DFT-r2SCAN predicts that orthorhombic GdScO$_3$ (remark: without LO-TO splitting) has an ω$_{max}$(Γ) of 663 cm^-1. In the lab, it shows a highest zone-centre phonon of 669 cm⁻¹ (single crystal, polarized Raman scattering at room temperature). r2SCAN+rVV10 gives KCdSb in P4/nmm (remark: without LO-TO splitting) an ω$_{max}$(Γ) of 150 cm^-1. r2SCAN+rVV10 gives C$_{12}$H$_{18}$ in P$\bar{1}$ (remark: without LO-TO splitting) an ω$_{max}$(Γ) of 3125 cm^-1. r2SCAN+rVV10 gives Ge$_3$As$_2$Se$_6$ in R$\bar{3}$m (remark: has imaginary modes; without LO-TO splitting) an ω$_{max}$(Γ) of 231 cm^-1. DFT-r2SCAN predicts that SrGa2S4 in Fddd (remark: without LO-TO splitting) has an ω$_{max}$(Γ) of 408 cm^-1. DFT-r2SCAN predicts that L-Mg$_2$NF (remark: without LO-TO splitting) has an ω$_{max}$(Γ) of 582 cm^-1. r2SCAN+U predicts that BiMn$_2$O$_2$(AsO$_4$) in Pnma (remark: has imaginary modes; without LO-TO splitting) has an ω$_{max}$(Γ) of 900 cm^-1. DFT-r2SCAN predicts that SrHBr in P4/nmm (remark: without LO-TO splitting) has an ω$_{max}$(Γ) of 927 cm^-1. DFT-r2SCAN predicts that LaCrOS$_2$ in Pnma (remark: without LO-TO splitting) has an ω$_{max}$(Γ) of 557 cm^-1. DFT-r2SCAN predicts that Y$_4$TiO$_4$Se$_4$ in C2/m (remark: has imaginary modes; without LO-TO splitting) has an ω$_{max}$(Γ) of 622 cm^-1. r2SCAN+rVV10 gives AgP$_3$Se$_6$ in C2 (remark: without LO-TO splitting) an ω$_{max}$(Γ) of 487 cm^-1. DFT-r2SCAN gives the lithium niobium oxide LiNb$_3$O$_8$ in Cmcm (remark: without LO-TO splitting) an ω$_{max}$(Γ) of 1017 cm^-1. DFT-r2SCAN gives Mg$_4$SiS$_6$ in Cc (remark: without LO-TO splitting) an ω$_{max}$(Γ) of 575 cm^-1. DFT-r2SCAN predicts that Hf in P6/mmm (remark: without LO-TO splitting) has an ω$_{max}$(Γ) of 118 cm^-1. DFT-r2SCAN gives Sr$_2$GaGeN in P2$_1$/m (remark: without LO-TO splitting) an ω$_{max}$(Γ) of 633 cm^-1. DFT-r2SCAN gives intermetallic HfAuAl in F$\bar{4}$3m (remark: without LO-TO splitting) an ω$_{max}$(Γ) of 259 cm^-1. DFT-r2SCAN predicts that the strontium ruthenium oxide Sr$_4$Ru$_4$O$_{11}$ in P1 (remark: without LO-TO splitting) has an ω$_{max}$(Γ) of 679 cm^-1. r2SCAN+rVV10 predicts that AgScTe2 in P-421m (remark: without LO-TO splitting) has an ω$_{max}$(Γ) of 201 cm^-1. DFT-r2SCAN gives the strontium palladium gallium oxide Sr$_3$PdGa$_{10}$O$_{20}$ in C2/m (remark: without LO-TO splitting) an ω$_{max}$(Γ) of 823 cm^-1. r2SCAN+rVV10 gives LaYS3 in Pnma (remark: without LO-TO splitting) an ω$_{max}$(Γ) of 345 cm^-1. r2SCAN+rVV10 predicts that Tl9GdTe6 in I4/m (remark: without LO-TO splitting) has an ω$_{max}$(Γ) of 113 cm^-1. r2SCAN+rVV10 gives the cesium copper bromide Cs$_2$CuBr$_4$ in Pnma (remark: without LO-TO splitting) an ω$_{max}$(Γ) of 236 cm^-1. r2SCAN+rVV10 gives Mn3PSe8 in R-3m (remark: without LO-TO splitting) an ω$_{max}$(Γ) of 337 cm^-1. DFT-r2SCAN predicts that intermetallic Mg$_3$Ta$_2$Al$_{18}$ in Fd$\bar{3}$m (remark: without LO-TO splitting) has an ω$_{max}$(Γ) of 423 cm^-1.